First-principles data

## Cd4SSeTe2 (R3m, No. 160)
Stillinger-Weber (force field) results
G_VRH: 25.10 GPa
Young's modulus (Voigt–Reuss–Hill average): 64.15 GPa
C11: 81.97 GPa
C12: 31.09 GPa
C13: 29.34 GPa
C33: 90.27 GPa

## NaAgTe (P4/nmm)
PET-OMAD-S (machine-learned potential) results
G_VRH: 11.82 GPa
Young's modulus (Voigt–Reuss–Hill average): 31.32 GPa
C11: 56.99 GPa
C12: 7.77 GPa
C13: 22.98 GPa
C33: 46.34 GPa

## GeSiO4 (F-43m, No. 216)
MACE-MPA-0 (machine-learned potential) results
G_VRH: 42.27 GPa
Young's modulus (Voigt–Reuss–Hill average): 114.3 GPa
C11: 158.3 GPa
C12: 113.1 GPa
C44: 64.23 GPa
Poisson's ratio (Hill): 0.351

## LiAgIn2Se4 (I-4, No. 82)
PET-OMAD-S (machine-learned potential) results
G_VRH: 14.29 GPa
Young's modulus (Voigt–Reuss–Hill average): 38.33 GPa
C11: 51.45 GPa
C12: 33.60 GPa
C13: 34.80 GPa
C33: 52.71 GPa

## ScAl3B2N6 (P1, No. 1)
PET-MAD-S 1.6+D3(BJ) (machine-learned potential) results
G_VRH: 133.4 GPa
Young's modulus (Voigt–Reuss–Hill average): 337.2 GPa
Poisson's ratio (Hill): 0.263
longitudinal wave velocity of the polycrystalline aggregate: 10.84 km s⁻¹
transverse wave speed cT in a polycrystalline solid: 6.143 km s⁻¹
Debye temperature (elastic): 975.5 K

## wurtzite mercuric telluride
SevenNet-l3i5 (machine-learned potential) results
G_VRH: 11.42 GPa
Young's modulus (Voigt–Reuss–Hill average): 30.74 GPa
C11: 48.13 GPa
C12: 28.55 GPa
C13: 21.47 GPa
C33: 61.40 GPa
experiment: HgTe (F-43m): shear modulus 14.7 GPa, Young's modulus 39.4 GPa (290 K, Hill average from single-crystal stiffnesses)

## Hg2CdSeTe2 (Imm2, No. 44)
Stillinger-Weber (force field) results
G_VRH: 17.87 GPa
Young's modulus (Voigt–Reuss–Hill average): 47.39 GPa

## rocksalt lanthanum arsenide (Fm-3m, No. 225)
DFT (PBEsol) results
G_VRH: 42.38 GPa
Young's modulus (Voigt–Reuss–Hill average): 106.2 GPa
C11: 170.0 GPa
C12: 22.33 GPa
C44: 28.72 GPa

## RbTlMg2F6 (P4/mmm, No. 123)
PET-MAD-S 1.6 (machine-learned potential) results
G_VRH: 46.46 GPa
Young's modulus (Voigt–Reuss–Hill average): 114.6 GPa
C11: 128.3 GPa
C12: 43.13 GPa
C13: 43.33 GPa
C33: 128.6 GPa

## RuNiBi2 (P-3m1, No. 164)
MACE-MPA-0 (machine-learned potential) results
G_VRH: 36.14 GPa
Young's modulus (Voigt–Reuss–Hill average): 96.41 GPa
C11: 133.5 GPa
C12: 81.15 GPa
C13: 77.51 GPa
C33: 131.3 GPa

## Sn3Si2C3 (Pm, No. 6)
PET-MAD-S 1.6 (machine-learned potential) results
G_VRH: 66.50 GPa
Young's modulus (Voigt–Reuss–Hill average): 167.0 GPa

## GaAlBi2 (P3m1, No. 156)
PET-OMat-S (machine-learned potential) results
G_VRH: 19.71 GPa
Young's modulus (Voigt–Reuss–Hill average): 49.96 GPa
C11: 63.49 GPa
C12: 24.50 GPa
C13: 17.64 GPa
C33: 75.57 GPa

## Sn2GeSi (Pmm2, No. 25)
PET-MAD-S 1.6 (machine-learned potential) results
G_VRH: 28.54 GPa
Young's modulus (Voigt–Reuss–Hill average): 72.69 GPa
Poisson's ratio (Hill): 0.273
Vickers hardness predicted by an empirical model: 4.310 GPa
longitudinal wave velocity of the polycrystalline aggregate: 4.272 km s⁻¹
transverse wave speed cT in a polycrystalline solid: 2.386 km s⁻¹

## PtNiAu2 (P2/m, No. 10)
MACE-MPA-0 (machine-learned potential) results
G_VRH: 42.50 GPa
Young's modulus (Voigt–Reuss–Hill average): 117.8 GPa
Poisson's ratio (Hill): 0.386
longitudinal wave velocity of the polycrystalline aggregate: 3.663 km s⁻¹
transverse wave speed cT in a polycrystalline solid: 1.579 km s⁻¹
Debye temperature (elastic): 211.8 K

## rutile hafnia
DFT (PBE) results
G_VRH: 100.9 GPa
Young's modulus (Voigt–Reuss–Hill average): 260.4 GPa
C11: 260.9 GPa
C13: 139.8 GPa
C33: 450.0 GPa
experiment: HfO2 (P21/c): shear modulus 109.2 GPa (powder, sonic resonance at room temperature); HfO2 (monoclinic, P21/c): Young's modulus 240 GPa (298 K)

## Ga2NP (P3m1)
MACE-MPA-0 (machine-learned potential) results
G_VRH: 44.29 GPa
Young's modulus (Voigt–Reuss–Hill average): 112.7 GPa
C11: 132.3 GPa
C12: 47.50 GPa
C13: 51.58 GPa
C33: 182.6 GPa

## NbC (niobium monocarbide) (Fm-3m, No. 225), in the HfC lattice
SevenNet-0 (machine-learned potential) results
G_VRH: 110.2 GPa
Young's modulus (Voigt–Reuss–Hill average): 278.3 GPa
C11: 372.5 GPa
C12: 106.2 GPa
C44: 97.16 GPa
Poisson's ratio (Hill): 0.262
experiment: unstrained NbC (Fm-3m): Young's modulus 455 GPa (nanoindentation), Poisson's ratio 0.227; unstrained NbC (cubic, Fm-3m): shear modulus 200 GPa (293 K); unstrained NbC (rock salt, Fm-3m): C11 620 GPa (single crystal), C12 200 GPa (single crystal), C44 150 GPa (single crystal)

## cubic perovskite cesium cadmium fluoride (Pm-3m, No. 221)
DFT (PBEsol) results
G_VRH: 26.57 GPa
Young's modulus (Voigt–Reuss–Hill average): 70.03 GPa
C11: 113.3 GPa
C12: 39.45 GPa
C44: 21.26 GPa
experiment: shear modulus 28.04 GPa (perovskite (cubic), 298 K, Hill average from single-crystal constants, ultrasonic pulse), C11 107.8 GPa (elastic wave velocities), C12 40.5 GPa (elastic wave velocities), C44 25 GPa (elastic wave velocities)

## MoNbCo6 (P-6m2, No. 187)
PET-OMat-S (machine-learned potential) results
G_VRH: 113.9 GPa
Young's modulus (Voigt–Reuss–Hill average): 291.9 GPa
C11: 388.2 GPa
C12: 169.3 GPa
C13: 118.9 GPa
C33: 415.4 GPa

## Mg2Co3O5 (I-4m2, No. 119)
rigid-ion Morse (force field) results
G_VRH: 31.68 GPa
Young's modulus (Voigt–Reuss–Hill average): 87.33 GPa
C11: 183.5 GPa
C12: 63.72 GPa
C13: 111.8 GPa
C33: 135.1 GPa

## VZrTiN3 (P3m1, No. 156)
PET-OMat-S (machine-learned potential) results
G_VRH: 126.5 GPa
Young's modulus (Voigt–Reuss–Hill average): 323.8 GPa
C11: 383.3 GPa
C12: 137.7 GPa
C13: 194.7 GPa
C33: 388.6 GPa

## GaAl2N3 (P3m1, No. 156)
MACE-MPA-0 (machine-learned potential) results
G_VRH: 108.9 GPa
Young's modulus (Voigt–Reuss–Hill average): 272.6 GPa
C11: 358.7 GPa
C12: 108.9 GPa
C13: 77.84 GPa
C33: 400.4 GPa

## Ga2AlSbAs2 (P3m1)
PET-OMAD-S (machine-learned potential) results
G_VRH: 32.93 GPa
Young's modulus (Voigt–Reuss–Hill average): 83.07 GPa
C11: 107.3 GPa
C12: 35.92 GPa
C13: 29.16 GPa
C33: 118.8 GPa

## Cr2MnFe (P4/mmm, No. 123)
PET-OMat-S (machine-learned potential) results
G_VRH: 75.66 GPa
Young's modulus (Voigt–Reuss–Hill average): 195.8 GPa
C11: 240.6 GPa
C12: 121.6 GPa
C13: 126.5 GPa
C33: 201.1 GPa